Task: estimate the PBE result for Li3Bi (space group P6_3/mmc) (uniaxially strained by -2.4% along [0001], zero transverse strain).
Answer: avg. NN distance rNN 2.729 Å, shortest Li–neighbor distance in the first coordination shell 2.694 Å and maximum distance from Li to its first-shell neighbors 3.126 Å

Q: What does PBE give for Mo3Ni5B2 (space group P4/mbm)?
A: The volume is 11.2 Å³ per atom.

Task: estimate the SevenNet-l3i5+D3(BJ) (machine-learned potential) result for Cs2SnCl3I3 (space group R3m).
Answer: VRH shear modulus G 4.77 GPa, modulus of elasticity (Hill average) 12.63 GPa, elastic stiffness constant C11 19.84 GPa, elastic stiffness constant C12 9.18 GPa, elastic stiffness constant C13 7.25 GPa and elastic stiffness constant C33 20.47 GPa

Task: estimate the PBEsol result for PdPt2NiSi4 (space group Pm).
Answer: E_f -0.67 eV atom⁻¹

Q: What does r²SCAN+rVV10 give for NiO (space group Cmce) (at the lattice parameters of SnO)?
A: The magnetic moment per atom is 1.00 μB/atom.

Task: estimate the EAM (force field) result for TiAl2 (space group Fm-3m) (remark: without LO-TO splitting).
Answer: highest-frequency Γ mode without LO–TO splitting 220 cm^-1

Q: What does PBEsol give for ZrNbO4 (space group P2_1/m) (P = 6 GPa)?
A: The volume is 10.4 Å³ per atom.

As measured, unstrained KNbO3 (R3m) has a highest zone-centre phonon of 600 cm⁻¹ (A1(TO) frequency).
Q: What does LDA give for rhombohedral KNbO3 (space group R3m) (+0.8% (0001) biaxial strain) (remark: without LO-TO splitting)?
A: The highest-frequency Γ mode without LO–TO splitting is 539 cm^-1.

Q: What does rev-vdW-DF2 give for ZnI2 (space group R-3m) (at the lattice parameters of NiI2)?
A: The electron band mass is 0.31 mₑ.

Q: What does rSCAN give for MgSnO2 (space group P4mm) (at 1 GPa)?
A: The theoretical VBM–CBM gap is 1.56 eV.

Q: What does PBE give for Na2OsO4 (space group P-62m) (-3.6% (0001) biaxial strain)?
A: The theoretical VBM–CBM gap is 0.27 eV.

Q: What does r²SCAN give for Ag2CuIn3Sn2 (space group Pm)?
A: The maximum distance from Ag to its first-shell neighbors is 3.253 Å.

When Ni (Fm-3m) is measured, the shear modulus is 76 GPa (electroformed), the Young's modulus is 207 GPa (fcc, average) and the C11 is 248.1 GPa (fcc, 298 K).
Q: What does r²SCAN give for fcc Ni?
A: The N(E) within ~0.2 eV of EF is 1.271 states/eV per atom, the Fermi-surface average of vF is 3.461 10⁵ m/s, the spin polarization near the Fermi level is -78.00 %, the VRH shear modulus G is 101.8 GPa, the modulus of elasticity (Hill average) is 263.4 GPa and the elastic stiffness constant C11 is 299.3 GPa.

Task: estimate the SevenNet-0 (machine-learned potential) result for ScCu2InO4 (space group C2/m).
Answer: VRH shear modulus G 32.06 GPa and modulus of elasticity (Hill average) 88.75 GPa

Task: estimate the PBEsol result for Pb2GaNbO6 (space group Amm2).
Answer: lowest zone-center optical phonon frequency (negative if imaginary) 41.27 cm^-1

Task: estimate the LDA result for cubic perovskite CsSnBr3 (+1% (110) biaxial strain) (remark: doubtful: the gap is so narrow that the bands may be inverted).
Answer: harmonic average of the effective mass of holes over crystal directions 0.031 mₑ